Calculated properties

LaLuS2 in P4/mmm | HISS | calculated band gap: 0.00 eV
CsBH4 (cesium tetrahydridoborate) in F-43m | PET-OMAD-S (machine-learned potential) | cell volume per atom: 15.6 Å3/atom
Ga2MgGe2 in I4/mmm | DFT (r2SCAN) | enthalpy of formation: 0.18 eV atom⁻¹
RbMgAuSe2 in P2/c | TASK | calculated band gap: 3.58 eV
AlTaO4 (aluminum orthotantalate) in F-43m, keeping the GaTaO4 lattice | DFT (r2SCAN) | calculated band gap: 5.48 eV
Ga2In3AsP4 in Imm2 | DFT (r2SCAN) | enthalpy of formation: -0.40 eV atom⁻¹
Sc2SbBi in P6_3/mmc | BEEF-vdW | calculated band gap: 0.00 eV
Ag2RhBa in R-3m | DFT (r2SCAN) | DOS near EF (about ±0.2 eV): 0.482 states/eV per atom | mean carrier speed at the Fermi energy: 5.292 10⁵ m/s | unscreened plasma energy averaged over polarisation directions: 3.961 eV | basal-plane Drude plasma energy ħω_p: 4.523 eV | ħω_p,c: 2.479 eV | orientationally averaged ρλ figure of merit: 18.25 10⁻¹⁶ Ω m²
VHfB4 in Pmmm, (1+1) SL | PBEsol+DMFT | highest long-lived on-site d-electron moment in the paramagnetic (PM) phase: 0.421 μB | max. instantaneous d moment: 1.821 μB | effective mass enhancement: 1.378
9R-ZnS in R3m | DFT (r2SCAN) | εs: 8.4; vs lab value: ZnS (F-43m): static permittivity = 8.37 (300 K)
2H-germanium carbide | DFT (PBEsol) | relative total energy (R3m phase taken as zero): 2.86 meV atom⁻¹
Zn6S2TeSe3 in P1, uniaxial strain ∥ [001]: +1.5% | DFT (r2SCAN) | lowest ω_opt(Γ) (< 0 if imaginary): 56.77 1/cm | one-third of the trace of the high-frequency dielectric tensor: 6.381 | direction-averaged n(0): 2.526
AuCa2O2Br in R-3m | hybrid DFT (HSE06) | calculated minimum direct energy gap: 4.107 eV | hole effective mass mh* harmonically averaged over directions: 0.855 m₀
RhY in P6_3/mmc | r2SCAN+D3(BJ) | enthalpy of formation: -0.79 eV atom⁻¹; vs lab value: RhY (Pm-3m): formation enthalpy = -152 kJ/mol
PdSrP in P6_3/mmc | HISS+SOC | calculated band gap: 0.00 eV
kesterite SnZnAg2Te4, ε_biax = +1.5% in the (001) plane | DFT (LDA) | strain energy per atom: 2.141 meV atom⁻¹ | half-trace of the in-plane stress tensor (compression negative): 0.730 GPa
Be3N2 (triberyllium dinitride) in P6_3/mmc, ε_biax = -1.2% in the (0001) plane | hybrid DFT (HSE06) (remark: without LO-TO splitting) | highest optical phonon frequency at Γ: 1128 1/cm
CuLaS2 in P3m1, 2 GPa | HSE06+BSE | refractive index at 589 nm including excitonic effects: 3.257
MoV2P3 in R32 | PET-OMAD-S (machine-learned potential) | Voigt–Reuss–Hill shear modulus: 128.2 GPa | polycrystalline Young's modulus (Hill): 314.6 GPa | frequency of the highest optical mode at Γ in the computed cell: 424.9 1/cm | excess enthalpy over a mechanical mixture of P-6m2 MoP and P-6m2 VP: -17.38 meV atom⁻¹ | VRH Poisson's ratio: 0.227 | aggregate compressional wave velocity VP: 7.748 km s⁻¹
NiPd2V in P4/mmm | DFT (r2SCAN) | lowest ω_opt(Γ) (< 0 if imaginary): 103.0 1/cm
Pt2CoTi3Ge3 in R32 | hybrid DFT (HSE06) | bulk modulus K: 190 GPa
η-Mn3N2 in I4/mmm | MS-B86bl | net spin moment: 0.00 Bohr magnetons per atom
B2PN in R3m | GW (G₀W₀@HSE06) | calculated minimum direct energy gap: 2.828 eV
NiAg2Co3 in C2/m | DFT (PBEsol) | cell volume per atom: 12.6 Å3/atom